compound & space group & case & expt. & theory & remark & result \\
\hline
γ′-Co4N & - & +0.75% biaxial strain in the (001) plane & Co4N (Pm-3m): ordered moment 1.75 μB (film, for Co, 17 K, polarised neutron reflectivity at 0.5 T) & AM05 & - & electronic density of states near the Fermi level (within about 0.2 eV) 1.361 states/eV per atom; spin polarization near E_F -78.69 %; largest local spin magnetic moment μ_spin 1.899 Bohr magnetons; E(ε) − E(0) 1.718 meV/atom; average in-plane stress (σ_xx + σ_yy)/2 (tensile > 0) 3.744 GPa \\
In5PSb4 & Cmmm & at 3 GPa & - & DFT-PBEsol & - & electronic density of states near the Fermi level (within about 0.2 eV) 0.470 states/eV per atom \\
stannite Cu2FeS4Sn & - & - & volume 19.91 Å³/atom (diffraction) & DFT-PBEsol & not the ground state & volume per atom 19.0 Å³ per atom \\
O3Sb2 & R-3c & - & Sb4O6 (senarmontite, Fd-3m): formation enthalpy -344.3 kcal/mol (298 K) & DFT (LDA) & doubtful: it includes the strain energy of another functional's geometry & ΔH_f -1.39 eV per atom \\
SeSn2Te & Cm & -1% uniaxial strain along [100] & - & r2SCAN+rVV10 & - & effective mass of electrons 0.17 m0 \\
La4PTe2O & P2/m & - & - & DFT-PBEsol & - & electronic density of states near the Fermi level (within about 0.2 eV) 0.444 states/eV per atom; polycrystalline shear modulus in the Voigt-Reuss-Hill approximation 39.97 GPa; modulus of elasticity (Hill average) 101.8 GPa; Poisson's ratio from the Hill-averaged bulk and shear moduli 0.274; polycrystalline longitudinal elastic wave velocity v_l 4.386 km/s; polycrystalline shear wave velocity 2.446 km/s \\
Ta7V & R-3m & - & - & MS-B86bl & - & electronic density of states near the Fermi level (within about 0.2 eV) 1.364 states/eV per atom \\
SnTi2 & P63/mmc & -1.2% biaxial strain in the (10-10) plane & - & r2SCAN+SOC & - & electronic density of states near the Fermi level (within about 0.2 eV) 0.461 states/eV per atom; E(ε) − E(0) 4.140 meV/atom; average in-plane stress (σ_xx + σ_yy)/2 (tensile > 0) -3.074 GPa \\